Calculated properties

* scheelite-type CaMoO4, on the r2SCAN structure: HSE06 with spin-orbit coupling computed direct gap E_g^dir 4.88 eV; vs experiment: band gap 3.79 eV (tetragonal scheelite, powder, UV-vis diffuse reflectance)
* wurtz-kesterite Li2ZnSnSe4, on the r2SCAN structure: HISS computed direct gap E_g^dir 2.96 eV; vs experiment: band gap 2.0 eV (powder, diffuse reflectance)